Computed values

Calculations on ZnCdMg<sub>6</sub>Se<sub>8</sub> (#12) with PBE (remark: doubtful) yield a directionally averaged hole effective mass (harmonic mean) of 0.661 m_e.
With r²SCAN, we obtain for Si4CSn3 (Pm) (+1% uniaxial strain along [010]) an electronic DOS in a window of about ±0.2 eV centered on the Fermi energy of 0.168 states/eV per atom, a strain-induced change in total energy of 0.766 meV per atom and a uniaxial tensile stress (negative in compression) of 1.099 GPa.
With PBE+D3(BJ), we obtain for MoW<sub>3</sub>Se<sub>8</sub> (#25) (biaxially strained by +0.75% in the (010) plane) a lattice parameter a of 3.302 Å, a unit-cell edge length b of 12.72 Å, a lattice constant c of 5.720 Å, a crystallographic density D<sub>x</sub> of 8.844 g/cc, an average distance from each atom to its closest neighbor of 2.536 Å and a shortest Se nearest-neighbour distance of 2.531 Å.
With PET-MAD-S 1.6+D3(BJ) (machine-learned potential), we obtain for magnesium germanium nitride (MgGeN<sub>2</sub>) (#156) an enthalpy of formation of -0.6 eV atom⁻¹.
With PBEsol, we obtain for Hg<sub>3</sub>S<sub>2</sub>Se (#156) (P = 3 GPa) an average volume per atom of 25 Å3/atom.
With SevenNet-0 (machine-learned potential), we obtain for lutetium tantalate (LuTaO<sub>4</sub>) (#14) a bulk elastic modulus of 77 GPa.
With MACE-MPA-0 (machine-learned potential), we obtain for ZrHfSe<sub>4</sub> (#166) an average volume per atom of 22 Å3/atom.
With r²SCAN, we obtain for CsNaPdI2Br4 (I-4m2) (at 3 GPa) a lattice parameter a of 8.017 Å, a lattice constant c of 8.579 Å, a crystallographic density D<sub>x</sub> of 5.033 g/cc, an average distance from each atom to its closest neighbor of 2.784 Å, a shortest Na nearest-neighbour distance of 3.576 Å and a distance from Na to its farthest first-shell neighbor of 3.576 Å.
Calculations on AlSi2NbO8 (I-4m2) with PBE yield an enthalpy of formation of -2.6 eV atom⁻¹.
With r²SCAN, we obtain for Ga<sub>3</sub>ScC<sub>3</sub> (#187) a crystallographic density D<sub>x</sub> of 4.937 g/cc, an average distance from each atom to its closest neighbor of 2.019 Å, a lattice parameter a of 3.440 Å, a lattice constant c of 9.524 Å and an average distance from the Ga site to its first coordination shell of 2.061 Å.
Calculations on CuPt-ordered Ga<sub>2</sub>PAs with GFN1-xTB (tight binding) yield an E − E(P-4m2 ordering) of 3.199 meV per atom.
With SevenNet-l3i5 (machine-learned potential), we obtain for InTiO<sub>3</sub> (#161) an average volume per atom of 12 Å3/atom.
Calculations on Rh<sub>2</sub>MnGe (#225) (at the lattice parameters of MnCo<sub>2</sub>Ge) with PBE (remark: without LO-TO splitting) yield a highest optical phonon frequency at Γ of 322 cm^-1.
Calculations on Mo<sub>3</sub>TaS<sub>8</sub> (#187) with rSCAN yield an electronic DOS in a window of about ±0.4 eV centered on the Fermi energy of 0.181 states/eV per atom.
Calculations on ZnMgO<sub>2</sub> (#115) (biaxially strained by -2% in the (001) plane) with PBE yield an out-of-plane strain ε<sub>⊥</sub> for the (001) orientation of 2.918 %.
Calculations on Co<sub>6</sub>TiGe<sub>6</sub> (#191) with PBE yield a magnetic moment of 0.0 μB/atom.
With PBE, we obtain for Ti<sub>3</sub>ZrSi<sub>4</sub> (#6) an average volume per atom of 16 Å3/atom.
In the lab, BaZrO3 (Pm-3m) shows a band gap of 4.8 eV (cubic perovskite, powder, UV-visible spectroscopy). With r²SCAN, we obtain for cubic barium zirconate a calculated band gap of 3.7 eV.
With PET-MAD-S 1.6 (machine-learned potential), we obtain for BiSnF (#187) an average volume per atom of 22 Å3/atom.
With PBE, we obtain for Cu<sub>3</sub>Co (#67) (remark: doubtful: it includes the strain energy of another functional's geometry) an enthalpy of formation of 0.1 eV atom⁻¹.
With PBE, we obtain for AlGa (#164) (biaxially strained by +1.2% in the (0001) plane) an electronic DOS in a window of about ±0.2 eV centered on the Fermi energy of 0.395 states/eV per atom and an average in-plane stress (tensile positive) of 1.518 GPa.
With WC, we obtain for orthorhombic iron disulfide (biaxially strained by +2% in the (001) plane) a calculated band gap of 0.8 eV.
With PW91, we obtain for CdPbTeSe (P-6m2) an electronic DOS in a window of about ±0.2 eV centered on the Fermi energy of 0.056 states/eV per atom.
Calculations on zinc sulfate (ZnSO<sub>4</sub>) (#62) ((100) plane strained biaxially by -3%, remaining dimensions unchanged) with PBE yield a strain-induced change in total energy of 11.22 meV per atom and an average in-plane stress (tensile positive) of -4.720 GPa.